{"compound": "Mn2Al3Si2 (010) surface", "space_group": "Cm, no. 8", "system": "7.5 Å thick film", "method": "DFT-PBEsol", "workfunction [eV]": 4.35}
{"compound": "Ca2PdIn", "space_group": "P4/mmm, no. 123", "system": "Ca_Pd× defect, 32-site supercell", "method": "HSEsol", "average DOS within approximately ±0.4 eV of the Fermi level [states/eV per atom]": 0.469}
{"compound": "Y2RuAgC", "space_group": "P4/mmm, no. 123", "system": "Pt_Ag defect, substitution level 1/6", "method": "DFT-PBEsol", "average DOS within approximately ±0.4 eV of the Fermi level [states/eV per atom]": 0.484}
{"compound": "Ge7Si7C2", "space_group": "Cm", "system": "neutral Si interstitial, 32-atom cell", "method": "DFT-HSE06", "calculated HOMO-LUMO gap [eV]": 0.075}
{"compound": "W3MoSi8", "space_group": "Cmmm, no. 65", "system": "Ge_Si defect (next to 1 Mo, 5 Si and 4 W), 12.5% Ge substitution", "method": "DFT-r2SCAN", "lattice parameter along the a axis [Å]": 6.457, "lattice parameter b [Å]": 15.70, "cell parameter along the c axis [Å]": 3.225, "mean dopant-site bond length (CN = 10) [Å]": 2.655, "lattice volume change on a per-atom basis [%]": 1.512}
{"compound": "AgAuSn", "space_group": "F-43m, no. 216", "system": "V_Ag× defect, vs. pure elements, 24 atoms/cell", "method": "mBEEF", "remark": "doubtful: it includes the strain energy of another functional's geometry", "E_form [eV]": 0.54}
{"compound": "UMnO4", "space_group": "Imma", "system": "neutral Mn-on-U antisite, 24-atom cell", "method": "DFT-PBEsol", "total spin magnetic moment of the cell [μB]": 21, "maximum site-projected spin moment [μB]": 3.763}
{"compound": "ErV2Ga4", "space_group": "I4/mmm", "method": "DFT-r2SCAN", "average DOS within approximately ±0.2 eV of the Fermi level [states/eV per atom]": 0.762, "spin polarization near the Fermi level [%]": -42.72, "maximum site-projected spin moment [μB]": 2.884}
{"compound": "Sc4BiTe2Se", "space_group": "P2/m, no. 10", "system": "Sb_Bi defect, substitution level 1/4", "method": "r2SCAN+SOC", "average DOS within approximately ±0.4 eV of the Fermi level [states/eV per atom]": 0.577}
{"compound": "Sn2GeSi11", "space_group": "Cm, no. 8", "system": "V_Si× defect (site 11 of 11), 42-site supercell", "method": "DFT (LDA)", "remark": "doubtful: the moment doesn't fit the electron count, so bands are partly filled on this k-mesh", "total spin magnetic moment of the cell [μB]": 1.067, "maximum site-projected spin moment [μB]": 0.079}
{"compound": "NiSi2P3", "space_group": "Imm2", "system": "(100) surface, 7.0 Å film", "method": "DFT-PBEsol", "E_surf [J m-2]": 1.00}
{"compound": "BaGaSnH (11-20) surface", "space_group": "P3m1, no. 156", "system": "9.0 Å thick film", "method": "DFT-HSE06", "electron affinity (EA) [eV]": 3.15}
{"compound": "Pb3Sn2S2Te3 (010) surface", "space_group": "Cm, no. 8", "system": "8.7 Å thick film", "method": "DFT-r2SCAN", "ionization potential (IP) [eV]": 4.64}
{"compound": "rock-salt SnSe", "space_group": "Fm-3m, no. 225", "method": "DFT (LDA)", "average volume per atom [Å3/atom]": 25.6, "experiment": "volume 27.27 Å³/atom (diffraction)"}
{"compound": "alpha-Co2Si", "system": "Cu_Si defect, substitution level 1/8", "method": "SOGGA", "remark": "doubtful: it includes the strain energy of another functional's geometry", "substitutional energy [eV]": 3.07}
{"compound": "YCuMo2O8", "space_group": "P-1", "method": "DFT-PBEsol", "remark": "doubtful: the cell's symmetry or starting geometry may have kept it from a lower structure", "photon energy at which the absorption coefficient reaches 10 μm⁻¹ [eV]": 1.597, "power reflection coefficient at 589 nm [%]": 27.58, "refractive index at 589 nm": 2.552, "extinction coefficient at 589 nm": 1.216}